First-principles data

orthorhombic Y$_{2}$Th$_{2}$FeC$_{3}$ (#71); r2SCAN; density ρ 7.81 g/cc; cohesive energy E$_{c}$ 6.29 eV per atom; density of states at the Fermi level 0.375 per eV per atom
cubic beryllium fluoride (#217); r2SCAN+rVV10; density ρ 1.70 g/cc; decomposition energy ΔE$_{d}$ (compound minus competing phases) 31 meV atom⁻¹; cohesive energy E$_{c}$ 5.38 eV per atom [experiment: BeF2 (amorphous, glass): density 1.982 g/cm³; BeF2 (phase not stated): cohesive energy 1502 kJ/mol (atomization energy of the solid, per formula unit)]
rhombohedral RbNb(PO$_{4}$)$_{2}$ (#148); r2SCAN; formation energy from the elements -2.60 eV per atom
monoclinic LuSbO$_{4}$ (#15); r2SCAN; high-frequency relative permittivity 4.17; minimum optical phonon frequency at q = 0 106 1/cm; top of the phonon spectrum at Γ with the LO–TO correction applied 763 1/cm; mean wavenumber of the polar vibrational modes 219 1/cm
orthorhombic Ca$_{2}$Pd$_{2}$Cd (#71); r2SCAN, from the optical spectrum; free-carrier plasma frequency ω$_{p}$ 5.20 eV
orthorhombic CeCoSi$_{2}$ (#63); PBE; density ρ 6.31 g/cc; decomposition energy ΔE$_{d}$ (compound minus competing phases) -23 meV atom⁻¹; cohesive energy E$_{c}$ 5.41 eV per atom; density of states at the Fermi level 0.89 per eV per atom
PrPd2Hg4Tl3 (No. 139); a learned potential, at 300 K with vibrations, on a structure that the potential relaxed and DFT didn't; finite-temperature volume V at 300 K (MLIP, vibrations included) 23.48 Å3/atom
cubic PdCdAs (#216); r2SCAN+rVV10; volume 19.5 Å3/atom
tetragonal Ti$_{2}$Nb$_{3}$Ga$_{3}$ (#87); r2SCAN; magnetic moment per atom 0.00 μB per atom
half-Heusler MgPdSb (F-43m); PBE; volume 21.4 Å3/atom
trigonal Mo$_{2}$PoO$_{8}$ (#164); r2SCAN+D4; formation energy from the elements -1.77 eV per atom
trigonal InSiHS (#164); a fit to the RPA's screening (on r2SCAN's bands); inverse screening radius 1.17 Å⁻¹
tetragonal Ba$_{2}$ScHO$_{3}$ (#107); HSE06; calculated smallest direct gap 5.12 eV
tetragonal calcium hydride fluoride (#129); r2SCAN; magnetic moment per atom 0.00 μB per atom
V4SiSb2 (I4/mcm); r2SCAN+rVV10; maximum magnetic moment on an individual atom 1.42 μB; magnetization 0.00 T; absolute value of the spin polarization at E$_{F}$ 0.0 %; energetic preference for ferromagnetism over the lowest-lying alternative ordering -75 meV per magnetic atom
Mg3Tl (I4/mmm); r2SCAN; calculated energy band gap 0.00 eV
tetragonal RbCuSe (#129); DD-r2SCANH with spin-orbit coupling; calculated energy band gap 1.66 eV
trigonal Tb$_{8}$MgO$_{8}$Cl$_{10}$ (#164); r2SCAN; density ρ 5.30 g/cc; decomposition energy ΔE$_{d}$ (compound minus competing phases) 3 meV atom⁻¹
trigonal KBiCo$_{2}$O$_{6}$ (#149); HSE06; calculated smallest direct gap 3.65 eV
cubic CaSc$_{3}$O$_{4}$ (#221); r2SCAN; formation energy from the elements -3.08 eV per atom
SbOBr (Pcca); r2SCAN with independent particles and HSE06's gap, at 589 nm; birefringence Δn at 589 nm for a photon energy below the direct gap 0.107; refractive index at 589 nm (for photon energies below the direct gap) 2.34
tetragonal CsK$_{2}$OI (#123); r2SCAN+rVV10; static ε$_{r}$ 12.1
hexagonal Ra$_{2}$CaCl$_{6}$ (#189); r2SCAN+rVV10; magnetic moment per atom 0.00 μB per atom
tetragonal diplatinum silicide (#139); r2SCAN; volume 15.4 Å3/atom [experiment: volume 15.49 Å³/atom (diffraction)]